Rb2LiAlF6 (Fm-3m) was studied in r²SCAN, of the electrons alone, at long wavelengths, where its RI equals 1.452 and its optical birefringence equals 0.000.

TlIn3Br4 (Amm2) was studied in r²SCAN, averaged at 300 K, where its average effective mass of holes equals 0.37 mₑ.

Within r²SCAN, SrPb2I6 (P-31m) is found to have a high-frequency dielectric constant of 4.73.

Within r²SCAN+rVV10, Ti(SeO3)2 (P3) is found to have a formation energy of -1.64 eV atom⁻¹.

InO(OH) (Pmn21) was studied in r²SCAN, where its cell volume per atom equals 10.0 Å³/atom. Experiment gives it a volume of 9.80 Å³/atom (diffraction).

Ba2HfTiO6 (Fm-3m) was studied in r²SCAN, where its cell volume per atom equals 13.6 Å³/atom.

ordered Ga0.5Al0.5Sb (R3m) was studied in r²SCAN+rVV10, where its formation energy equals -0.22 eV atom⁻¹.

NaBaBr3 (Cmcm) was studied in r²SCAN, where its formation energy equals -2.23 eV atom⁻¹.

Sb2(AsO4)(PO4) (P21/m) was studied in r²SCAN, where its average electron effective mass equals 1.26 mₑ.

Ba2LaTaO6 (R-3) was studied in a calculation of effective masses (r²SCAN on HSE06's structure, without spin-orbit coupling), where its average effective mass of holes equals 2.91 mₑ, its electron density-of-states effective mass equals 2.12 mₑ, its effective electron mass mn* in the direction of lowest mass equals 0.91 mₑ, its effective electron mass mn* in the direction of largest mass equals 0.94 mₑ, its vertical energy gap from the conduction band edge to the next band up equals 0.13 eV and its hole DOS mass equals 10.65 mₑ.

Rb2Pd3S4 (Fmmm) was studied in r²SCAN+rVV10 with independent particles and HSE06's gap, at long wavelengths, where its Δn(ω→0) in the IPA equals 0.026 and its index of refraction n(λ → ∞) at the independent-particle level equals 2.54.

antifluorite Mg2Ge (Fm-3m) was studied in HSE, where its calculated direct band gap equals 1.80 eV. In experiments on it, the smallest direct gap is 1.64 eV.

Ba2ZrSeS3 (Immm) was studied in HSE, where its calculated direct band gap equals 1.38 eV.

Within strained cells' stresses (r²SCAN), K2PbO2 (P-1) is found to have a P-wave modulus (AMSET input) of 42 GPa.

Within HSE, CuI (Cmcm) is found to have a calculated band gap Eg of 2.21 eV. In experiments on CuI (γ, F-43m), the band gap is 3.1 eV (direct).

Within GGA-PBEsol, BiGaO3 (Cm) is found to have a formation energy of -1.59 eV atom⁻¹.